- GaS8W4(001) surface in F-43m, slab thickness = 9.8 Å: PW91 (remark: doubtful: it includes the strain energy of another functional's geometry) surface energy 0.40 J/m2
- CdMgTe2(11-20) surface in P3m1, slab thickness = 6.8 Å: HSE06@PBE ionization energy 6.03 eV
- C2TaTi(110) surface in P4/mmm, slab thickness = 4.4 Å: revPBE (remark: doubtful: it includes the strain energy of another functional's geometry) surface energy 1.68 J/m2
- WMoSTe3 in P3m1, Br substituting for S, 1 in 4: rev-vdW-DF2 computed widest gap near the Fermi level 0.306 eV, computed gap between filled and empty levels 0.000 eV
- Zr2IrAuSn2 in R3m, (11-20) surface, 9.0 Å film: MACE-MPA-0 (machine-learned potential) surface energy 1.36 J/m2
- MnTe3Zn2 in Cm, Cl-on-Te substitution (next to 2 Mn and 2 Zn), 1 out of 18: r2SCAN (remark: doubtful: it includes the strain energy of another functional's geometry) substitution energy 0.59 eV
- Sb2SeSn2Te4(010) surface in Cm, slab thickness = 12.2 Å: PBE (remark: doubtful: it includes the strain energy of another functional's geometry) surface energy 0.12 J/m2
- GeLi8O8Si in Amm2: SevenNet-0+D3(BJ) (machine-learned potential) elastic Debye temperature 650.2 K
- 2H-SSeW, atomically thin sheet, 1-layer-thick film: PET-MAD-S 1.6+D3(BJ) (machine-learned potential) cleavage energy 0.47 J/m2
- CrN5Zr4 in Immm, neutral Zr vacancy defect (site 1 of 2), periodic cell with 30 atoms: LDA (remark: doubtful: the run may have ended in a false, metastable or unconverged electronic or spin state) density of states within about 0.4 eV of the Fermi level 0.615 states/eV per atom, net spin moment of the cell 0.015 μB, largest spin moment on one atom 0.015 μB
- zirconium(IV) oxide (ZrO2) in P42/nmc, P-on-O substitution, 1 out of 16: LDA (remark: doubtful: it includes the strain energy of another functional's geometry) substitution energy 9.93 eV
- rhombohedral germanium(II) selenide in R3m, atomically thin sheet, number of layers: 2: PBE (remark: doubtful) electron affinity 3.48 eV; vs experiment: GeSe (Pnma): electron affinity 4.27 eV (ionisation energy less the band gap)